Computed values

[r²SCAN] Cd2Hg3Zn2Te7 (cadmium mercury zinc telluride) in #8, selenium dopant on a tellurium site (site 3 of 7), 1 out of 21: lattice parameter along the a axis = 7.848 angstrom, unit cell dimension b = 4.530 angstrom, lattice parameter c = 26.19 angstrom, ⟨dNN⟩ (dopant site, 4-fold coordination) = 2.617 angstrom, relative change in mean atomic volume = -0.886 %
[HSE] Cu2ZrS3, I substituting for S (next to 2 Cu and 2 Zr) in a sheet, 1 in 18 (remark: doubtful): WF = 4.50 eV
[HSE] BrCs2I3Sn in #71, (100) surface, t_film = 14.4 Å: calculated Eg (direct) = 1.785 eV
[rev-vdW-DF2] Sc2HfIr2 intermetallic in #164, neutral boron interstitial defect, supercell of 45 atoms: density of states within about 0.4 eV of the Fermi energy = 0.594 states/eV per atom
[HSE] V2MoMn intermetallic, (110)-oriented film, ~8 Å thick, outermost Mn replaced by Co: calculated electronic band gap = 0.00 eV
[PET-OMat-S (machine-learned potential)] Cu2InAlO4 in Imm2, Mg substituting for Al, 1 in 4: energy of substitution = 1.19 eV
[HSE] YNi3Si3 in I4/mmm, Cu substituting for Ni (5-fold site), 1 in 12: energy of substitution = 1.16 eV
[PET-MAD-S 1.6 (machine-learned potential)] Sr2PtZn in Amm2: ΔHf = -0.66 eV/atom
[r2SCAN+SOC] BaPtPdAl2 intermetallic in #67, (110) surface, t_film = 6.7 Å: calculated electronic band gap = 0.00 eV
[BEEF-vdW] AsNb4P3Rh4 in #6: average volume per atom = 14.7 Å3/atom
[HISS] Cl5Fr2OW in #107: density of states within about 0.2 eV of the Fermi energy = 0.504 states/eV per atom
[GAM] As2Pd7Sb2Zn in #139, (100) surface, t_film = 8.0 Å: density of states within about 0.2 eV of the Fermi energy = 0.429 states/eV per atom
[r²SCAN] Fe4Co5 intermetallic in #139, aluminum dopant on an iron site, 1 out of 12: density of states within about 0.4 eV of the Fermi energy = 0.562 states/eV per atom, spin polarisation near the Fermi level = -51.31 %, net spin magnetization integrated over the cell = 58.81 μB, max. atomic spin moment ms = 2.979 μB
[HSE] CaLa2Ag6 in P6/mmm, (10-10) surface, 21.4 Å film: WF = 3.29 eV
[r2SCAN+D3(BJ)-ATM] Ba3RuCu2O9 (barium ruthenium copper oxide) in #164, neutral ruthenium antisite on the copper site, 30 atoms per supercell, pure elements as reference (remark: doubtful: it includes the strain energy of another functional's geometry): energy of formation = -3.24 eV
[GGA-PBEsol] Mg2TiAu3 in P4/mmm, (110) surface, 8.9 Å film: WF = 4.11 eV
[HSE] SrPtAs (strontium platinum arsenide) in #109, yttrium dopant on a strontium site, 1 out of 10: density of states within about 0.4 eV of the Fermi energy = 0.303 states/eV per atom
[MS-B86bl] Pd2Se3SnTe3 in #8, neutral hydrogen interstitial defect, supercell of 27 atoms: density of states within about 0.4 eV of the Fermi energy = 0.426 states/eV per atom
[MACE-MPA-0 (machine-learned potential)] Na3Ca2BiO6 (sodium calcium bismuth oxide) in #70: average volume per atom = 13.9 Å3/atom [expt.: volume = 13.41 Å³/atom (294 K, diffraction)]
[HSE] SrRuGe3 (strontium ruthenium germanide) in #194, neutral vacancy on the germanium sublattice, 30 atoms per supercell, pure elements as reference (remark: doubtful: it includes the strain energy of another functional's geometry): energy of formation = 1.94 eV
[PBEsol+DMFT] half-Heusler TiPtGe in F-43m: largest long-lived d-shell local moment in the paramagnetic state = 0.067 μB, maximum equal-time d-shell moment = 1.557 μB
[LDA] BaSn2O3 (barium tin oxide) in #29, neutral vacancy on the oxygen sublattice (site 3 of 3), 24 atoms per supercell, pure elements as reference (remark: doubtful: it includes the strain energy of another functional's geometry): energy of formation = 4.27 eV
[LDA] L12 TaCo3 in Pm-3m, Hf substituting for Ta, 1 in 8: density of states within about 0.4 eV of the Fermi energy = 1.174 states/eV per atom
[r2SCAN+rVV10] Ni7Al in Fm-3m, neutral Ni vacancy (next to 12 Ni), 32-atom cell: density of states within about 0.4 eV of the Fermi energy = 0.932 states/eV per atom, spin polarisation near the Fermi level = -64.79 %, net spin magnetization integrated over the cell = 15.87 μB, max. atomic spin moment ms = 0.959 μB